Computed values

## ZrWO4 [P2/c, #13]
DFT-PBEsol results
electronic density of states near the Fermi level (within about 0.4 eV): 0.609 states/eV per atom

## Janus SnSSe, P3m1 order with 50% unlike pairs
rev-vdW-DF2 results
volume per atom: 24.6 Å3/atom

## MoReS3Se [P3m1, #156]
DFT-PBEsol results
calculated bandgap: 0.00 eV

## Nb2SiN [P4/mmm, #123]
DFT-PBEsol results
elastic tensor component C13: 90.56 GPa
elastic tensor component C33: 427.9 GPa
elastic tensor component C44: 66.81 GPa
Voigt-Reuss-Hill Poisson ratio ν_VRH: 0.291
polycrystalline longitudinal sound velocity: 7.063 km s⁻¹
v_t (polycrystal): 3.837 km s⁻¹

## In2NAs [P-4m2, #115]
DFT-r2SCAN results
volume per atom: 21.2 Å3/atom

## V3RuCN3 [P3m1, #156]
DFT-PBEsol results
formation enthalpy: -0.73 eV/atom

## Ta2Ru2NiCo3 [C2/m, #12]
DFT-PBEsol results
formation enthalpy: -0.22 eV/atom

## Mg2Co3Cu3C2 [P-4m2, #115], at 2.5 GPa
DFT-r2SCAN results
electronic density of states near the Fermi level (within about 0.2 eV): 0.535 states/eV per atom

## L10 FePd
DFT-PBE results
net magnetization: 1.63 μB per atom
measured: Fe0.5Pd0.5 (alloy, Fm-3m): saturation moment per atom 1.604 μB

## ordered Si0.5Sn0.5 [P3m1, #156], +3% biaxial strain in the (0001) plane
DFT-PBEsol results
electronic density of states near the Fermi level (within about 0.2 eV): 0.134 states/eV per atom

## C14 Laves phase TiFe2 [P63/mmc, #194]
rVV10 results
electronic density of states near the Fermi level (within about 0.4 eV): 1.310 states/eV per atom
spin polarization near the Fermi level: -9.70 %
highest spin magnetic moment among all atomic sites: 0.866 Bohr magnetons
measured: ordered moment 1.4 μB (for Fe, the largest, on the 6h site, at 4 K)

## Ti2TaMoAl12 [P4/mmm, #123]
r2SCAN+rVV10 results
electronic density of states near the Fermi level (within about 0.4 eV): 0.287 states/eV per atom